When InAuSb2 (P-4m2) is calculated with LDA, the average DOS within approximately ±0.2 eV of the Fermi level is 0.475 states/eV per atom.

We ran HSE06+D3 on VSeBr (P2₁/m) (at a pressure of 6 GPa) and found that its largest Se–ligand distance in the first coordination shell is 2.463 angstrom and its relative volume variation is -14.34 %.

We ran WC on CaMgAu₂Sn (I-4m2) and found that its average DOS within approximately ±0.2 eV of the Fermi level is 0.537 states/eV per atom.

When Y3RhGa3Si2 (P-62m) is calculated with SevenNet-0 (machine-learned potential) (remark: without LO-TO splitting), the top zone-centre optical mode is 230 1/cm.

We ran r2SCAN+D3(BJ) on Eu2CuZn (R3m) and found that its mean atomic volume is 27 Å3/atom.

We ran HSE06 on ZnInAlSe₃S (P1) and found that its mean atomic volume is 25 Å3/atom.

We ran PET-OMat-S+D3(BJ) (machine-learned potential) on 3R-indium(II) selenide (at a pressure of 3 GPa) and found that its mean atomic volume is 27 Å3/atom.

When Ba2ZrSnO6 (Fm-3m) (at 6 GPa) is calculated with DD-RSH-CAM, the calculated bandgap energy is 7.5 eV. In the lab, BaZr0.5Sn0.5O3 (alloy, Pm-3m) at ambient pressure shows a band gap of 4.2 eV (UV-vis diffuse reflectance at room temperature).

We ran r2SCAN on ordered Cd₀.₅Zn₀.₅Se (P-4m2) ((001) biaxial strain, ε = +2%) and found that its calculated bandgap energy is 1.3 eV. Experimentally, unstrained Cd0.5Zn0.5Se (alloy, F-43m) has a band gap of 2.1 eV (experimental value quoted from Adachi's 2009 compilation).

When L21 TiCu₂In is calculated with PBEsol, the mean atomic volume is 15 Å3/atom. Measurements on it find a volume of 15.05 Å³/atom (diffraction).

We ran r2SCAN on lead metatantalate (PbTa₂O₆) (P4/mmm) (uniaxial strain ε = +0.75% along [001]) and found that its average transverse strain is -0.191 %.

We ran SOGGA on Hg₂Zn₂STe₃ (Pm) (at a pressure of 2 GPa) and found that its mean atomic volume is 27 Å3/atom.